We ran revTPSS on TaNbC2 [P-6, hexagonal] (remark: doubtful: it includes the strain energy of another functional's geometry) and found that its E_form is -0.18 eV atom⁻¹.
When W3MoGe3Si5 [Cm] is calculated with DFT-PBE, the E_form is -0.20 eV atom⁻¹.
We ran DFT-PBE on PdSn4 [Ccce, orthorhombic] and found that its E_form is -0.23 eV atom⁻¹. In the lab, it shows a formation enthalpy of -135 kJ/mol, or -0.2798 eV/atom.
When SnGeSb2Te5 [Cm, monoclinic] is calculated with DFT-PBEsol, the E_form is -0.10 eV atom⁻¹.
We ran DFT (LDA) on ZrBr4 [P2/c] (remark: doubtful: it includes the strain energy of another functional's geometry) and found that its E_form is -1.72 eV atom⁻¹. As measured, ZrBr4 (Pa-3) has a formation enthalpy of -760.7 kJ/mol (single crystal, 298.15 K, solution calorimetry).
When ceria (CeO2) [Fm-3m] is calculated with DFT-PBEsol, the E_form is -3.56 eV atom⁻¹. When it is measured, the formation enthalpy is -1088.7 kJ/mol (cerianite, 298.15 K).
When KSn2AsBr2 [P-6m2, hexagonal] is calculated with DFT-PBE (remark: doubtful: it includes the strain energy of another functional's geometry), the E_form is -0.76 eV atom⁻¹.
We ran rev-vdW-DF2 on NbSe2Br2 [C2/m] (remark: doubtful: it includes the strain energy of another functional's geometry) and found that its E_form is -0.91 eV atom⁻¹.
When Zn4Se3Te [Amm2] is calculated with optB88-vdW, the E_form is -0.57 eV atom⁻¹.
We ran rVV10 on a two-dimensional structure of Mn2SbPSe6 [R3, rhombohedral] (1L) and found that its E_form is -0.12 eV atom⁻¹.
We ran PET-OMat-S+D3(BJ) (machine-learned potential) on InGaSeTe [R3m, rhombohedral] and found that its E_form is -0.34 eV atom⁻¹.
When Si3GeSn2 [P3m1, trigonal] is calculated with SevenNet-l3i5 (machine-learned potential), the E_form is 0.13 eV atom⁻¹.
When rosiaite-type lead metaantimonate is calculated with DFT-PBE, the E_form is -1.36 eV atom⁻¹.
We ran DFT-PBEsol on RhCoPt2 [C2/m] and found that its E_form is 0.01 eV atom⁻¹.
We ran DFT (LDA) on WP2 [C2/m] (remark: doubtful: it includes the strain energy of another functional's geometry) and found that its E_form is -0.48 eV atom⁻¹.
When CaGe2O5 [P-1] is calculated with DFT-PBEsol, the E_form is -2.21 eV atom⁻¹.
We ran PBE+D3(BJ) on WMoS2Se2 [Pm, monoclinic] and found that its E_form is -0.80 eV atom⁻¹.
We ran PET-OMat-S+D3(BJ) (machine-learned potential) on In2Ga2SSe3 [Cm, monoclinic] and found that its E_form is -0.54 eV atom⁻¹.
When Ga4PSb3 [Cm] is calculated with MACE-MPA-0 (machine-learned potential), the E_form is -0.19 eV atom⁻¹.
We ran DFT (LDA) on a two-dimensional structure of α-gallium germanium telluride (1L) and found that its E_form is -0.17 eV atom⁻¹.
We ran optB88-vdW on a two-dimensional structure of WMoTe3Se and found that its E_form is -0.17 eV atom⁻¹.
We ran WC on β-indium monoselenide (remark: doubtful: it includes the strain energy of another functional's geometry) and found that its E_form is -0.48 eV atom⁻¹. Experiment gives InSe (R3m) a formation enthalpy of -118 kJ/mol (at 298 K).
We ran DFT-PBEsol on InGaN2 [R-3m, rhombohedral] (remark: doubtful: it includes the strain energy of another functional's geometry) and found that its E_form is -0.12 eV atom⁻¹.
When BaCeO2F2 [R3m, rhombohedral] is calculated with DFT-PBE, the E_form is -3.46 eV atom⁻¹.